Relaxed structures from a DFT study of Pt on Zn's site in ZnSe (F-43m)

They can include metastable forms and reference structures, such as a clean host or a free molecule. Learned potentials proposed many of the starting structures, and made any amorphous part.

A periodic cell (PtSe64Zn63, charge -2), relaxed in r2SCAN:
128
Lattice="-11.333 0 11.333 0 11.333 11.333 -11.333 11.333 0" pbc="T T T"
Zn -8.948 11.066 2.314
Zn -5.652 2.839 2.835
Zn -8.515 5.687 2.828
Zn -2.875 5.731 2.862
Zn -5.675 8.533 2.864
Zn -0.229 3.053 3.057
Se -9.959 9.884 4.231
Se -4.271 4.279 4.275
Se -7.098 7.097 4.259
Se -12.843 12.762 4.32
Zn -5.644 0.008 5.649
Zn -11.326 11.354 5.635
Zn -8.515 2.832 5.681
Zn -2.876 2.869 5.726
Zn -11.34 5.671 5.668
Zn -5.682 5.702 5.69
Zn -8.51 8.537 5.665
Zn -0.01 5.767 5.756
Se -7.095 4.265 7.089
Se -9.914 7.086 7.085
Se -4.262 7.113 7.106
Se -12.747 9.918 7.069
Se -7.082 9.938 7.088
Se -15.606 12.759 7.112
Se -9.924 12.764 7.073
Se -12.771 15.626 7.122
Zn -5.671 2.874 8.521
Zn -8.506 5.669 8.53
Zn -2.847 5.713 8.548
Zn -11.344 8.498 8.495
Zn -5.671 8.543 8.534
Zn -14.164 11.33 8.492
Zn -8.511 11.347 8.49
Zn -11.34 14.176 8.494
Zn -0.027 8.59 8.579
Se -18.383 12.707 9.847
Se -9.954 4.233 9.882
Se -12.748 7.069 9.918
Se -7.081 7.093 9.93
Se -15.579 9.905 9.902
Se -9.927 9.92 9.916
Se -4.233 9.944 9.936
Se -12.761 12.756 9.917
Se -7.091 12.76 9.918
Se -15.598 15.618 9.941
Se -9.929 15.593 9.92
Se -12.767 18.459 9.955
Zn -8.984 2.271 11.014
Zn -11.326 5.637 11.349
Zn -16.981 5.658 11.336
Zn -14.165 8.498 11.324
Zn -8.512 8.495 11.338
Zn -17.006 11.334 11.324
Zn -11.344 11.338 11.332
Zn -5.658 11.349 11.341
Zn -14.203 14.167 11.338
Zn -8.504 14.179 11.333
Zn -11.342 17.029 11.341
Zn -17.039 16.994 11.423
Zn -14.11 19.941 11.43
Pt -21.792 11.602 11.6
Se -18.388 9.863 12.705
Se -18.487 15.527 12.65
Se -12.768 15.587 12.744
Se -12.628 21.355 12.705
Se -12.84 4.318 12.763
Se -15.608 7.117 12.757
Se -9.923 7.075 12.76
Se -12.762 9.921 12.752
Se -7.091 9.921 12.753
Se -15.621 12.763 12.755
Se -9.927 12.758 12.754
Se -4.24 12.759 12.759
Se -7.085 15.589 12.759
Se -9.925 18.433 12.752
Se -15.577 18.45 12.754
Se -21.165 13.257 13.251
Zn -19.802 16.923 14.117
Zn -11.434 19.847 14.147
Zn -14.11 22.626 14.111
Zn -11.34 8.5 14.167
Zn -14.205 11.347 14.158
Zn -8.503 11.338 14.169
Zn -17.155 14.173 14.157
Zn -11.359 14.177 14.169
Zn -14.213 16.994 14.167
Zn -17.005 19.831 14.18
Se -18.493 12.666 15.517
Se -12.772 7.128 15.62
Se -15.6 9.947 15.61
Se -9.93 9.925 15.586
Se -12.77 12.75 15.58
Se -7.084 12.759 15.586
Se -15.632 15.559 15.551
Se -9.919 15.583 15.58
Se -18.437 18.401 15.565
Se -12.777 18.386 15.586
Se -15.571 21.258 15.57
Se -21.273 15.706 15.698
Zn -19.809 14.13 16.917
Zn -8.508 8.485 16.983
Zn -14.181 8.558 17.037
Zn -17.045 11.432 16.979
Zn -11.344 11.35 17.018
Zn -14.215 14.177 16.983
Zn -17.016 16.989 16.98
Zn -14.174 19.83 16.988
Se -15.586 12.765 18.438
Se -9.924 12.755 18.428
Se -18.438 15.571 18.397
Se -12.777 15.586 18.384
Se -15.586 18.401 18.401
Se -18.385 21.223 18.363
Se -12.769 9.963 18.452
Se -21.26 18.494 18.487
Zn -17.004 14.193 19.827
Zn -11.435 14.151 19.846
Zn -19.839 16.995 19.812
Zn -14.174 16.99 19.827
Zn -16.997 19.821 19.817
Zn -19.812 22.608 19.787
Zn -14.117 11.45 19.924
Se -18.389 18.373 21.225
Se -12.633 12.704 21.35
Se -15.572 15.575 21.262
Se -21.192 21.262 21.254
Zn -14.109 14.113 22.621
Zn -19.819 19.804 22.607

A periodic cell (PtSe64Zn63, charge -1, atomic moments summing to 0.8 μB), relaxed in r2SCAN:
128
Lattice="-11.333 0 11.333 0 11.333 11.333 -11.333 11.333 0" pbc="T T T"
Zn -2.814 0.002 2.816
Zn -2.828 5.647 2.828
Zn -5.662 8.479 2.825
Zn -11.335 8.581 2.762
Zn -11.34 14.139 2.836
Zn -8.4 11.253 2.905
Se -4.255 4.241 4.257
Se -7.083 7.069 4.254
Se -9.906 9.896 4.273
Se -12.762 12.749 4.275
Zn -5.665 0 5.666
Zn -5.673 5.654 5.675
Zn -8.505 8.473 5.681
Zn -2.824 8.479 5.664
Zn -11.33 11.337 5.663
Zn -5.662 11.314 5.667
Zn -14.166 14.168 5.683
Se -7.091 4.232 7.093
Se -9.919 7.054 7.098
Se -4.251 7.069 7.087
Se -12.746 9.909 7.084
Se -7.082 9.897 7.087
Se -15.587 12.748 7.095
Se -9.91 12.748 7.084
Se -12.749 15.591 7.095
Zn -2.899 11.254 8.408
Zn -8.527 5.618 8.529
Zn -11.337 8.487 8.501
Zn -5.677 8.473 8.51
Zn -14.168 11.327 8.5
Zn -8.496 11.329 8.498
Zn -17.011 14.154 8.523
Zn -11.327 14.172 8.499
Zn -14.151 17.018 8.523
Se -9.934 4.189 9.937
Se -12.748 7.063 9.919
Se -7.095 7.054 9.922
Se -15.582 9.905 9.917
Se -9.915 9.906 9.916
Se -4.267 9.895 9.912
Se -18.425 12.724 9.914
Se -12.746 12.746 9.916
Se -7.081 12.748 9.912
Se -15.578 15.584 9.922
Se -9.912 15.59 9.915
Se -12.731 18.44 9.911
Zn -11.338 5.633 11.339
Zn -14.169 8.484 11.331
Zn -8.5 8.487 11.338
Zn -17.011 11.326 11.336
Zn -11.333 11.327 11.334
Zn -5.661 11.336 11.332
Zn -2.837 14.139 11.337
Zn -14.164 14.168 11.338
Zn -8.498 14.171 11.328
Zn -16.971 17.017 11.348
Zn -11.329 17.029 11.331
Zn -14.086 19.915 11.341
Zn -19.83 14.119 11.368
Pt -11.529 0.643 11.54
Se -9.918 7.063 12.749
Se -18.399 9.871 12.736
Se -12.748 9.902 12.75
Se -7.082 9.908 12.747
Se -15.578 12.739 12.749
Se -9.915 12.745 12.748
Se -12.743 15.588 12.745
Se -9.908 18.439 12.734
Se -15.542 18.455 12.733
Se -12.69 21.39 12.698
Se -12.757 4.232 12.757
Se -15.579 7.061 12.75
Se -4.272 12.748 12.763
Se -18.395 15.589 12.75
Se -7.091 15.59 12.751
Se -21.092 12.772 12.963
Zn -11.331 8.484 14.169
Zn -14.168 11.322 14.169
Zn -8.499 11.326 14.168
Zn -16.987 14.169 14.168
Zn -11.336 14.167 14.165
Zn -5.68 14.167 14.166
Zn -19.83 16.986 14.175
Zn -14.156 17.024 14.158
Zn -8.52 17.018 14.152
Zn -16.982 19.835 14.163
Se -12.73 18.453 15.546
Se -12.749 7.061 15.581
Se -15.581 9.892 15.583
Se -9.915 9.904 15.583
Se -12.747 12.738 15.581
Se -7.091 12.747 15.587
Se -18.374 12.75 15.611
Se -21.253 15.594 15.602
Se -15.567 15.595 15.572
Se -9.919 15.583 15.579
Se -18.403 18.413 15.572
Se -15.578 21.259 15.579
Zn -11.334 11.325 17.012
Zn -19.829 14.169 16.989
Zn -14.165 14.168 16.99
Zn -8.52 14.153 17.011
Zn -22.653 17.006 17.013
Zn -16.994 17 16.995
Zn -11.345 17.016 16.975
Zn -19.819 19.826 17.001
Zn -14.162 19.835 16.983
Se -12.733 9.87 18.402
Se -15.604 12.749 18.38
Se -9.911 12.724 18.426
Se -18.407 15.577 18.409
Se -12.746 15.587 18.398
Se -21.235 18.411 18.41
Se -15.57 18.413 18.405
Se -18.402 21.245 18.404
Zn -11.366 14.118 19.831
Zn -16.989 14.168 19.829
Zn -19.82 17.004 19.821
Zn -14.173 16.985 19.83
Zn -17 19.826 19.82
Zn -22.572 19.872 19.874
Zn -19.87 22.584 19.871
Se -12.954 12.771 21.1
Se -18.408 18.41 21.237
Se -15.6 15.593 21.254
Se -21.292 21.3 21.295
Zn -19.872 19.872 22.574
Zn -17.011 17.005 22.654

A periodic cell (PtSe64Zn63, charge -1, atomic moments summing to 0.8 μB), relaxed in r2SCAN:
128
Lattice="-11.333 0 11.333 0 11.333 11.333 -11.333 11.333 0" pbc="T T T"
Zn -5.657 8.479 2.821
Zn -8.443 11.273 2.898
Se -4.248 4.242 4.238
Se -7.085 7.077 4.246
Se -12.753 12.738 4.239
Se -9.933 9.892 4.258
Zn -5.671 0.006 5.672
Zn -2.815 2.834 5.651
Zn -5.665 5.66 5.657
Zn -8.518 8.49 5.666
Zn -11.337 11.334 5.658
Zn -5.691 11.33 5.655
Zn -8.514 14.181 5.676
Se -7.08 4.248 7.08
Se -9.924 7.075 7.092
Se -4.252 7.076 7.074
Se -12.754 9.915 7.092
Se -7.099 9.909 7.082
Se -15.568 12.753 7.076
Se -9.926 12.751 7.09
Se -12.742 15.59 7.078
Zn -2.962 11.241 8.408
Zn -8.506 5.661 8.504
Zn -2.816 5.686 8.5
Zn -11.339 8.496 8.506
Zn -5.683 8.485 8.498
Zn -19.841 11.332 8.519
Zn -14.168 11.334 8.503
Zn -8.509 11.332 8.501
Zn -16.979 14.174 8.494
Zn -11.338 14.175 8.504
Zn -5.695 14.173 8.503
Zn -11.293 2.758 8.567
Se -9.901 4.247 9.929
Se -12.753 7.073 9.922
Se -7.088 7.074 9.923
Se -15.582 9.914 9.921
Se -9.923 9.914 9.925
Se -4.282 9.873 9.932
Se -7.1 12.747 9.924
Se -18.386 12.759 9.901
Se -12.751 12.75 9.922
Se -15.569 15.595 9.914
Se -9.928 15.593 9.921
Se -12.759 18.439 9.924
Pt -11.159 0.67 11.081
Zn -11.333 5.651 11.334
Zn -14.167 8.497 11.331
Zn -8.503 8.495 11.339
Zn -19.914 8.588 11.328
Zn -16.999 11.344 11.334
Zn -11.338 11.335 11.338
Zn -5.671 11.33 11.334
Zn -2.869 14.134 11.313
Zn -19.793 14.169 11.337
Zn -14.165 14.177 11.338
Zn -8.514 14.174 11.335
Zn -16.976 17.016 11.344
Zn -11.341 17.029 11.334
Zn -5.709 17.028 11.318
Zn -14.125 19.876 11.417
Se -12.744 4.2 12.725
Se -15.576 7.064 12.737
Se -18.394 9.901 12.749
Se -7.098 15.588 12.746
Se -12.714 21.306 12.714
Se -9.921 7.078 12.755
Se -12.753 9.914 12.753
Se -7.095 9.911 12.758
Se -9.925 12.75 12.754
Se -4.261 12.73 12.764
Se -15.58 12.755 12.755
Se -18.386 15.61 12.762
Se -12.754 15.591 12.754
Se -15.587 18.423 12.77
Se -9.934 18.439 12.754
Se -21.057 12.785 12.86
Zn -14.154 5.629 14.135
Zn -22.637 14.123 14.149
Zn -11.427 19.872 14.13
Zn -14.138 22.592 14.137
Zn -11.334 8.498 14.167
Zn -14.169 11.337 14.17
Zn -8.508 11.331 14.17
Zn -16.996 14.176 14.178
Zn -11.342 14.174 14.17
Zn -5.674 14.162 14.154
Zn -19.829 16.999 14.174
Zn -14.178 17.005 14.184
Zn -8.523 17.017 14.154
Zn -17.007 19.832 14.184
Se -12.756 7.066 15.561
Se -15.592 9.913 15.572
Se -9.925 9.913 15.586
Se -7.089 12.748 15.578
Se -18.413 12.766 15.606
Se -12.757 12.754 15.587
Se -21.258 15.593 15.59
Se -15.587 15.586 15.605
Se -9.925 15.59 15.581
Se -18.431 18.42 15.603
Se -12.772 18.418 15.6
Se -15.602 21.248 15.6
Zn -11.327 5.691 17.008
Zn -14.174 8.482 16.972
Zn -11.34 11.342 17.003
Zn -14.158 14.18 17.029
Zn -8.504 14.173 16.992
Zn -17.008 17.006 17.013
Zn -11.361 17.003 17.004
Zn -19.843 19.84 17.02
Zn -14.188 19.833 17.01
Se -12.769 9.899 18.385
Se -9.9 12.744 18.4
Se -15.639 12.759 18.386
Se -18.444 15.604 18.432
Se -12.727 15.577 18.432
Se -15.594 18.412 18.439
Se -21.28 18.457 18.447
Se -18.418 21.255 18.421
Zn -19.856 17.032 19.84
Zn -14.166 16.975 19.833
Zn -17.015 19.836 19.841
Zn -11.339 8.586 19.895
Se -12.967 12.783 21.031
Se -15.627 15.599 21.254
Se -18.465 18.462 21.264
Se -21.311 21.394 21.294

A periodic cell (PtSe27Zn26, charge -1, atomic moments summing to 0.8 μB), relaxed in r2SCAN with forces of up to 0.18 eV/Å left:
54
Lattice="-8.4998 0 8.4998 0 8.4998 8.4998 -8.4998 8.4998 0" pbc="T T T"
Zn -5.652 2.855 2.805
Zn -2.777 5.623 2.844
Zn -8.479 11.324 2.942
Zn -5.536 8.329 3.04
Se -4.231 4.239 4.261
Se -7.109 7.01 4.296
Se -9.935 9.888 4.278
Zn -5.648 5.652 5.704
Zn -8.505 8.492 5.684
Zn -2.806 8.454 5.699
Zn -5.664 11.336 5.696
Zn -11.298 11.356 5.696
Se -7.124 4.248 7.046
Se -9.94 7.061 7.095
Se -4.239 7.052 7.112
Se -12.735 9.897 7.051
Se -7.091 9.901 7.103
Se -9.907 12.78 7.117
Pt -8.08 0.754 8.416
Zn -5.923 2.593 8.364
Zn -14.199 5.734 8.502
Zn -8.502 5.66 8.503
Zn -11.347 8.509 8.509
Zn -5.653 8.495 8.505
Zn -8.503 11.351 8.508
Zn -11.318 14.185 8.635
Se -12.832 12.688 9.822
Se -9.865 4.191 9.94
Se -7.086 7.069 9.919
Se -9.931 9.916 9.919
Se -4.231 9.909 9.918
Se -7.087 12.771 9.918
Se -9.868 15.657 9.86
Se -12.708 7.047 9.956
Se -15.296 9.956 10.325
Zn -8.499 8.512 11.328
Zn -11.429 11.345 11.287
Zn -14.161 14.102 11.301
Zn -8.595 14.214 11.272
Zn -11.301 16.931 11.299
Se -7.07 9.934 12.716
Se -9.989 12.76 12.684
Se -12.768 15.551 12.718
Se -9.887 7.065 12.754
Se -12.696 9.905 12.846
Se -15.584 12.806 12.852
Zn -5.656 8.497 14.124
Zn -8.542 11.381 14.072
Zn -11.363 14.16 14.155
Zn -16.966 14.275 14.286
Se -9.922 9.957 15.464
Se -12.76 12.76 15.619
Se -15.573 15.752 15.661
Zn -11.298 11.309 16.982

A periodic cell (PtSe64Zn63, charge -1, atomic moments summing to 0.8 μB), relaxed in r2SCAN:
128
Lattice="-11.333 0 11.333 0 11.333 11.333 -11.333 11.333 0" pbc="T T T"
Zn -5.65 2.837 2.815
Zn -8.502 5.689 2.819
Zn -5.638 8.479 2.847
Zn -11.336 14.154 2.917
Zn -8.375 11.205 3.016
Se -4.238 4.243 4.251
Se -7.077 7.078 4.258
Se -9.938 9.86 4.3
Se -12.779 12.726 4.28
Zn -5.672 0.008 5.665
Zn -5.655 5.663 5.667
Zn -8.497 8.48 5.699
Zn -2.821 8.481 5.665
Zn -11.337 11.328 5.679
Zn -5.636 11.328 5.713
Zn -14.166 14.163 5.687
Zn -8.504 14.171 5.703
Zn -11.321 17.036 5.723
Se -7.081 4.251 7.078
Se -9.93 7.074 7.091
Se -4.247 7.079 7.09
Se -12.767 9.908 7.096
Se -7.08 9.907 7.109
Se -15.589 12.747 7.096
Se -9.927 12.745 7.106
Se -12.752 15.591 7.105
Zn -5.666 2.846 8.508
Zn -8.499 5.669 8.503
Zn -11.347 8.497 8.504
Zn -5.662 8.492 8.529
Zn -14.177 11.329 8.509
Zn -8.503 11.331 8.513
Zn -2.863 11.285 8.473
Zn -11.339 14.174 8.517
Zn -5.674 14.181 8.523
Zn -14.158 17.02 8.531
Zn -8.507 17.029 8.527
Se -9.954 4.265 9.878
Se -12.764 7.08 9.92
Se -7.092 7.076 9.928
Se -15.594 9.912 9.925
Se -9.931 9.915 9.923
Se -4.25 9.898 9.939
Se -18.406 12.729 9.888
Se -12.759 12.748 9.924
Se -7.092 12.752 9.93
Se -15.585 15.589 9.927
Se -9.923 15.592 9.931
Se -12.753 18.441 9.941
Pt -10.98 0.725 11.192
Zn -8.741 2.611 11.205
Zn -17.006 5.688 11.332
Zn -11.34 5.662 11.336
Zn -14.174 8.501 11.334
Zn -8.51 8.498 11.337
Zn -19.892 8.582 11.341
Zn -17.009 11.343 11.343
Zn -11.343 11.336 11.337
Zn -5.657 11.337 11.338
Zn -14.177 14.171 11.341
Zn -8.507 14.175 11.341
Zn -11.336 17.027 11.345
Zn -17.03 16.976 11.375
Zn -14.133 19.873 11.435
Se -18.488 15.531 12.673
Se -7.081 15.591 12.746
Se -12.706 21.319 12.707
Se -12.72 4.205 12.756
Se -15.562 7.067 12.761
Se -9.924 7.076 12.755
Se -18.387 9.896 12.776
Se -12.758 9.915 12.752
Se -7.093 9.918 12.753
Se -4.235 12.743 12.752
Se -15.595 12.755 12.759
Se -9.927 12.752 12.751
Se -12.76 15.591 12.754
Se -15.612 18.411 12.766
Se -9.925 18.441 12.761
Se -21.023 12.779 13.088
Zn -17.066 14.192 14.132
Zn -19.822 16.952 14.139
Zn -11.417 19.882 14.122
Zn -14.137 22.596 14.136
Zn -14.137 5.635 14.161
Zn -11.335 8.499 14.166
Zn -14.177 11.338 14.168
Zn -8.505 11.337 14.165
Zn -11.345 14.177 14.165
Zn -14.194 17.004 14.175
Zn -17.015 19.829 14.183
Se -12.737 7.067 15.583
Se -15.571 9.911 15.597
Se -9.923 9.917 15.579
Se -12.762 12.757 15.579
Se -7.077 12.757 15.566
Se -21.25 15.614 15.646
Se -15.623 15.582 15.573
Se -9.918 15.597 15.566
Se -18.446 18.403 15.582
Se -12.778 18.428 15.579
Se -15.604 21.248 15.596
Se -18.367 12.757 15.666
Zn -8.515 8.494 17.002
Zn -11.335 11.349 16.997
Zn -14.197 14.176 16.985
Zn -8.495 14.177 16.975
Zn -17.021 17.004 17.003
Zn -11.348 17.027 16.964
Zn -14.192 19.832 17.004
Se -12.744 9.905 18.4
Se -15.587 12.764 18.437
Se -9.905 12.765 18.384
Se -12.784 15.627 18.362
Se -15.61 18.419 18.426
Se -18.419 21.243 18.401
Se -18.429 15.601 18.451
Se -21.262 18.466 18.476
Zn -8.51 11.321 19.818
Zn -11.359 14.201 19.758
Zn -14.184 17.002 19.829
Zn -17.024 19.837 19.841
Zn -11.33 8.592 19.922
Se -12.803 12.788 21.088
Se -15.584 15.591 21.267
Se -18.444 18.454 21.283
Se -21.282 21.402 21.314
Zn -14.134 14.126 22.642

A periodic cell (PtSe27Zn26, charge +2), relaxed in HSE06:
54
Lattice="-8.4998 0 8.4998 0 8.4998 8.4998 -8.4998 8.4998 0" pbc="T T T"
Zn -5.658 5.706 0.059
Zn -5.678 2.864 2.82
Zn -2.804 5.57 2.806
Zn -8.443 5.705 2.846
Zn -2.872 0.127 2.872
Zn -8.503 11.329 2.885
Zn -5.518 8.354 2.984
Se -4.248 4.22 4.252
Se -7.067 7.048 4.317
Se -9.893 9.91 4.292
Zn -2.973 8.366 5.525
Zn -5.63 0.126 5.626
Zn -2.822 2.861 5.679
Zn -5.692 5.569 5.697
Zn -11.322 5.691 5.678
Zn -0.062 5.705 5.653
Zn -8.488 8.49 5.709
Zn -5.688 11.34 5.689
Se -7.117 4.158 7.118
Se -9.903 7.062 7.097
Se -4.31 7.054 7.069
Se -12.711 9.909 7.107
Se -7.089 9.926 7.091
Se -9.902 12.771 7.095
Zn -2.843 5.705 8.436
Pt -8.496 0.262 8.505
Zn -8.499 5.649 8.5
Zn -11.292 8.489 8.511
Zn -5.706 8.492 8.489
Zn -14.121 11.324 8.497
Zn -8.498 11.341 8.501
Zn -2.881 11.328 8.498
Se -9.84 15.728 9.843
Se -9.881 4.158 9.883
Se -12.685 7.05 9.932
Se -7.095 7.064 9.904
Se -9.909 9.925 9.909
Se -4.287 9.913 9.894
Se -12.728 12.78 9.923
Se -7.095 12.774 9.906
Se -15.443 9.738 10.064
Zn -5.679 5.692 11.32
Zn -8.51 8.492 11.291
Zn -11.311 11.34 11.309
Se -9.931 7.053 12.686
Se -7.105 9.914 12.71
Se -9.928 12.784 12.724
Se -12.749 15.597 12.75
Se -12.749 9.968 12.75
Se -15.573 12.781 12.774
Zn -8.501 11.333 14.111
Se -10.048 9.752 15.443
Se -12.773 12.782 15.574
Se -15.659 15.729 15.657

A periodic cell (PtSe27Zn26, charge +1, net moment 3 μB), relaxed in HSE06:
54
Lattice="-8.4998 0 8.4998 0 8.4998 8.4998 -8.4998 8.4998 0" pbc="T T T"
Zn -2.849 2.856 0.04
Zn -5.636 5.646 0.036
Zn -5.665 2.848 2.836
Zn -0.038 2.858 2.849
Zn -2.839 5.673 2.839
Zn -2.861 0.05 2.86
Zn -8.467 5.646 2.863
Zn -5.647 8.48 2.853
Se -4.249 4.25 4.251
Se -7.084 7.087 4.256
Se -9.913 9.914 4.26
Zn -5.639 0.05 5.639
Zn -0.035 5.647 5.636
Zn -2.851 8.48 5.649
Zn -2.835 2.847 5.663
Zn -8.463 2.856 5.652
Zn -11.322 5.676 5.677
Zn -5.662 5.673 5.66
Zn -8.499 8.506 5.678
Zn -5.672 11.328 5.673
Se -7.084 4.26 7.084
Se -9.914 7.084 7.085
Se -4.257 7.087 7.084
Se -12.738 9.915 7.086
Se -7.084 9.916 7.085
Se -9.912 12.745 7.087
Zn -5.65 2.859 8.459
Zn -2.864 5.647 8.462
Zn -8.5 5.684 8.5
Zn -11.321 8.506 8.5
Zn -5.679 8.506 8.499
Zn -8.5 11.329 8.5
Pt -8.495 16.959 8.504
Se -9.914 4.26 9.917
Se -12.742 7.087 9.916
Se -7.084 7.084 9.916
Se -15.584 9.918 9.913
Se -9.914 9.916 9.915
Se -4.26 9.915 9.915
Se -12.753 12.742 9.924
Se -7.086 12.745 9.914
Se -9.94 15.56 9.939
Zn -5.677 5.677 11.322
Zn -8.501 8.506 11.321
Zn -11.326 11.328 11.327
Se -9.914 7.087 12.744
Se -7.085 9.915 12.741
Se -15.574 12.742 12.746
Se -12.748 9.924 12.752
Se -9.923 12.741 12.756
Se -12.748 15.572 12.751
Se -9.909 9.912 15.593
Se -12.743 12.741 15.577
Se -15.558 15.56 15.561

A periodic cell (PtSe27Zn26, net moment 2 μB), relaxed in HSE06:
54
Lattice="-8.4998 0 8.4998 0 8.4998 8.4998 -8.4998 8.4998 0" pbc="T T T"
Zn -2.821 0.019 2.823
Zn -2.809 5.604 2.811
Zn -8.497 5.709 2.808
Zn -5.585 8.421 2.916
Zn -8.467 11.317 2.858
Se -4.248 4.224 4.252
Se -7.073 7.048 4.284
Se -9.906 9.906 4.262
Zn -2.912 8.427 5.586
Zn -5.679 0.019 5.677
Zn -5.686 5.604 5.692
Zn -11.337 5.679 5.663
Zn -8.493 8.494 5.676
Zn -11.325 11.333 5.676
Zn -5.674 11.349 5.673
Se -7.101 4.179 7.104
Se -9.908 7.067 7.092
Se -4.276 7.051 7.077
Se -12.74 9.906 7.094
Se -7.083 9.915 7.086
Se -9.911 12.756 7.087
Pt -8.501 0.291 8.499
Zn -8.499 5.641 8.5
Zn -14.194 5.71 8.502
Zn -2.804 5.71 8.497
Zn -11.325 8.493 8.506
Zn -5.673 8.495 8.495
Zn -14.145 11.315 8.535
Zn -8.499 11.344 8.501
Zn -2.858 11.32 8.464
Se -9.896 4.179 9.898
Se -12.718 7.048 9.926
Se -7.089 7.068 9.909
Se -9.914 9.915 9.915
Se -4.257 9.908 9.908
Se -12.729 12.777 9.915
Se -7.085 12.757 9.916
Se -9.864 15.658 9.87
Se -15.446 9.875 10.058
Zn -5.664 5.679 11.335
Zn -8.505 8.495 11.324
Zn -11.326 11.348 11.325
Zn -5.673 11.334 11.325
Se -9.923 7.05 12.72
Se -12.75 9.943 12.749
Se -7.091 9.909 12.74
Se -9.918 12.778 12.727
Se -12.749 15.6 12.75
Se -15.582 12.777 12.771
Zn -8.534 11.322 14.138
Zn -8.503 5.71 14.193
Se -10.054 9.889 15.44
Se -12.772 12.778 15.583
Se -15.632 15.658 15.633

A periodic cell (PtSe27Zn26, charge -1, net moment 1 μB), relaxed in HSE06 with forces of up to 0.17 eV/Å left:
54
Lattice="-8.4998 0 8.4998 0 8.4998 8.4998 -8.4998 8.4998 0" pbc="T T T"
Se -7.076 7.062 4.245
Se -9.911 9.901 4.234
Se -4.249 4.231 4.251
Zn -5.671 5.659 5.676
Zn -8.493 8.495 5.651
Zn -11.34 11.301 5.664
Zn -8.489 14.181 5.699
Se -7.084 4.233 7.089
Se -9.917 7.079 7.082
Se -4.236 7.063 7.08
Se -12.772 9.899 7.091
Se -7.075 9.907 7.078
Se -9.925 12.724 7.075
Pt -8.499 0.174 8.5
Zn -8.5 5.66 8.5
Zn -11.351 8.494 8.505
Zn -5.648 8.496 8.493
Zn -14.172 11.336 8.538
Zn -8.5 11.332 8.499
Zn -11.292 14.185 8.515
Zn -5.706 14.184 8.484
Se -9.913 4.232 9.914
Se -12.761 7.063 9.921
Se -7.079 7.08 9.918
Se -9.923 9.907 9.923
Se -4.226 9.9 9.911
Se -7.074 12.724 9.926
Se -12.735 12.771 9.914
Se -9.842 15.579 9.854
Se -15.511 9.96 9.998
Zn -11.328 5.659 11.323
Zn -14.164 8.51 11.339
Zn -8.506 8.495 11.348
Zn -16.967 11.34 11.333
Zn -11.342 11.348 11.342
Zn -5.661 11.302 11.335
Zn -14.152 14.177 11.346
Zn -8.511 14.181 11.3
Zn -11.271 16.957 11.274
Se -9.913 12.769 12.738
Se -9.922 7.062 12.757
Se -12.748 9.916 12.751
Se -7.087 9.901 12.768
Se -15.583 12.77 12.763
Se -12.748 15.619 12.75
Zn -11.334 8.513 14.162
Zn -14.157 11.347 14.157
Zn -8.532 11.34 14.168
Zn -11.347 14.176 14.153
Zn -14.228 16.956 14.224
Se -9.986 9.962 15.506
Se -12.762 12.77 15.586
Se -15.654 15.576 15.647
Zn -11.328 11.337 16.962

A periodic cell (PtSe27Zn26, charge -2), relaxed in HSE06:
54
Lattice="-8.4998 0 8.4998 0 8.4998 8.4998 -8.4998 8.4998 0" pbc="T T T"
Zn -2.422 2.494 0.187
Se -4.249 4.234 4.235
Se -7.12 7.058 4.198
Se -9.893 9.913 4.252
Zn -3.051 8.221 5.431
Zn -5.716 5.653 5.618
Zn -8.477 8.492 5.663
Zn -11.31 11.334 5.67
Zn -8.348 2.543 6
Se -7.03 4.268 7.117
Se -4.289 6.972 7.094
Se -9.892 7.059 7.09
Se -12.732 9.914 7.086
Se -7.045 9.893 7.095
Se -9.892 12.746 7.089
Pt -8.836 1.048 8.125
Zn -8.456 5.682 8.523
Zn -11.321 8.493 8.502
Zn -5.603 8.502 8.508
Zn -8.47 11.334 8.512
Zn -14.112 11.365 8.557
Zn -11.24 14.213 8.578
Se -15.653 9.992 9.832
Se -9.835 15.693 9.834
Se -12.793 7.064 9.858
Se -9.891 9.895 9.935
Se -7.079 12.773 9.904
Se -9.865 4.28 9.961
Se -7.024 7.078 9.955
Se -4.201 9.867 9.982
Se -12.666 12.744 9.966
Zn -14.315 8.49 11.172
Zn -11.379 5.658 11.265
Zn -5.678 11.333 11.301
Zn -8.645 14.173 11.281
Zn -11.274 16.884 11.346
Zn -8.473 8.502 11.37
Zn -11.273 11.325 11.431
Zn -16.925 11.371 11.372
Zn -14.105 14.15 11.379
Se -12.879 9.85 12.611
Se -9.894 6.977 12.685
Se -7.011 9.875 12.774
Se -15.519 12.747 12.821
Se -9.783 12.664 12.821
Se -12.67 15.509 12.822
Zn -14.05 11.337 14.218
Zn -11.29 14.005 14.214
Zn -16.914 14.219 14.236
Zn -14.15 16.897 14.207
Se -10.501 10.04 14.989
Se -15.671 15.712 15.644
Se -12.671 12.667 15.717
Zn -14.217 14.186 16.827
